DFT results

an optimally tuned hybrid with spin-orbit coupling run on MoSeS [P3m1] finished: calculated bandgap = 0.85 eV; vs expt.: MoSeS (Janus 1H monolayer, P3m1): optical gap 1.75 eV (monolayer, 77 K, photoluminescence)
HSE06 run on AlCuGeSiP₄ [I4̄] finished: calculated bandgap = 1.09 eV
HSE06 run on HfRbAsS [P2₁/m] finished: calculated bandgap = 0.80 eV
r2SCAN+rVV10 run on AgInS2 [Pna21] finished: calculated bandgap = 0.93 eV; vs expt.: band gap 1.96 eV (orthorhombic, single crystal)